Calculated properties

Task: estimate the RPBE result for a (0001)-oriented surface of trigonal Ac2Pd6Si (P-3m1, trigonal).
Answer: adsorption energy of whole CO2 in RPBE -0.31 eV

Q: What does r²SCAN give for rhombohedral Ag2CaEu2 (R-3, rhombohedral)?
A: The net moment is 3.03 μB per atom.

Task: estimate the HSE result for La3Cu3P4 (R-3m).
Answer: theoretical band gap 0.00 eV

Q: What does GGA-PBEsol give for monoclinic AlGePt2 (P2_1/c, monoclinic)?
A: The bulk modulus is 168 GPa.

Task: estimate the r2SCANh result for MgAgAs-type DyPdSb (remark: 4f levels left out).
Answer: theoretical least direct gap 1.46 eV and theoretical band gap with spin-orbit coupling 0.53 eV

Q: What does r²SCAN give for monoclinic O13Ta2Ti4 (P2/m, monoclinic)?
A: The net moment is 0.00 μB per atom.

Task: estimate the r²SCAN result for a (101)-oriented surface of monoclinic IrO6Sr2Ta (P2_1/c, monoclinic).
Answer: surface energy 1.60 J/m²

Q: What does r2SCAN+rVV10 give for K2Sn3O7 (P-1)?
A: The density is 4.75 g/cm³, the energy above competing phases is 55 meV/atom and the cohesive energy is 4.59 eV/atom.

Q: What does HSE give for rhombohedral LiMgNaSe4Sn2 (R3m, rhombohedral)?
A: The theoretical least direct gap is 1.36 eV.

Q: What does GGA-PBEsol give for orthorhombic B3BaNaO6 (C222_1, orthorhombic)?
A: The energy of formation is -2.54 eV per atom.

Q: What does r²SCAN give for rhombohedral Al4N12Ta3Zr3 (R-3m, rhombohedral)?
A: The bulk modulus is 211 GPa.

Task: estimate the HSE result for monoclinic O6Si2Ti (C2, monoclinic).
Answer: theoretical least direct gap 6.19 eV

Q: What does HSE give for tetragonal CsCaPO4 (cesium calcium phosphate) (I-4, tetragonal)?
A: The theoretical least direct gap is 5.87 eV.

Task: estimate the r2SCAN+rVV10 result for orthorhombic ZnV2O6 (zinc metavanadate) (Ccce, orthorhombic).
Answer: volume 11.6 Å³ per atom
When ZnV2O6 (C2) is measured, the volume is 11.07 Å³/atom (diffraction).

Task: estimate the r2SCAN+U result for monoclinic Al3CuO6 (C2, monoclinic).
Answer: mean linear thermal expansion at 300 K in the full quasi-harmonic approximation by r2SCAN+U 6.2 10⁻⁶/K and share of the positive part of the expansion at 300 K that modes with a negative Grüneisen parameter cancel, by r2SCAN+U 0.00 %

Task: estimate the r²SCAN result for monoclinic HfN5Y4 (C2/m, monoclinic).
Answer: density 7.23 g/cm³, energy above competing phases 3 meV/atom, cohesive energy 6.66 eV/atom and states at Fermi level 0.13 per eV per atom

Task: estimate the HSE result for triclinic GdLaLi3Nb19O32 (P1, triclinic).
Answer: theoretical least direct gap 0.92 eV

Q: What does r²SCAN give for orthorhombic BeSiN2 (beryllium silicon nitride) (Pbam, orthorhombic)?
A: The volume is 8.4 Å³ per atom.
Measurements on BeSiN2 (Pna21) find a volume of 8.36 Å³/atom (diffraction).

Q: What does HSEsol give for orthorhombic PoS15Sc16Te8 (Cmm2, orthorhombic)?
A: The energy of formation is -1.86 eV per atom.

Q: What does r2SCAN+rVV10 give for monoclinic C3H3O3N3 (C2/c, monoclinic)?
A: The hole self-trapping energy is 0.36 eV and the depth of the self-trapped hole's level is 0.93 eV.

Task: estimate the r2SCAN+U result for orthorhombic I3InV (Cmcm, orthorhombic).
Answer: bulk modulus 18 GPa

Q: What does r²SCAN give for a (010)-oriented surface of orthorhombic Ga3Pt5 (Cmmm, orthorhombic)?
A: The work function is 4.54 eV.

Q: What does r²SCAN give for orthorhombic AlLiO4Si (Pnma, orthorhombic)?
A: The energy of formation is -2.99 eV per atom.
Experiment gives AlLiO4Si (eucryptite) a formation enthalpy of -507.1 kcal/mol (298 K).

Task: estimate the r2SCAN+rVV10 result for tetragonal As7BaLa6STh (P4/mmm, tetragonal).
Answer: net moment 0.00 μB per atom

Task: estimate the r²SCAN result for monoclinic AlGaO3 (C2/m, monoclinic).
Answer: shear modulus 94 GPa and Young's modulus 244 GPa

Q: What does G0W0@r2SCAN (with r2SCAN's spin-orbit coupling added) give for rhombohedral Al2AsGa3O10 (R-3, rhombohedral)?
A: The theoretical least direct gap by G0W0 with spin-orbit coupling is 5.53 eV and the theoretical excess of the least direct gap over the band gap by G0W0 with spin-orbit coupling is 0.34 eV.

Q: What does r2SCAN+rVV10 give for monoclinic Al4CRbScSe5Te (Cm, monoclinic)?
A: The energy above competing phases is 33 meV/atom.

Task: estimate the r2SCAN+rVV10 result for a (100)-oriented surface of monoclinic KO5Sc3 (C2/m, monoclinic).
Answer: ionization potential 5.14 eV

Task: estimate the r2SCAN+rVV10 result for triclinic MgB3O3(OH)5·5H2O (P-1, triclinic).
Answer: shear modulus 21 GPa and Young's modulus 54 GPa

Q: What does r2SCAN, with a core hole give for cubic LiMgPt2 (Fm-3m, cubic) (element: Mg)?
A: The mean Mg 2p3/2 binding energy with a core hole is 47.91 eV and the range of the Mg 2p3/2 binding energies over the sites is 0.00 eV.

Q: What does r²SCAN give for trigonal Co2CuGeHfInSnTa2 (P3m1, trigonal)?
A: The bulk modulus is 160 GPa.

Q: What does r²SCAN give for rhombohedral AsNThZn (R-3m, rhombohedral)?
A: The bulk modulus is 107 GPa.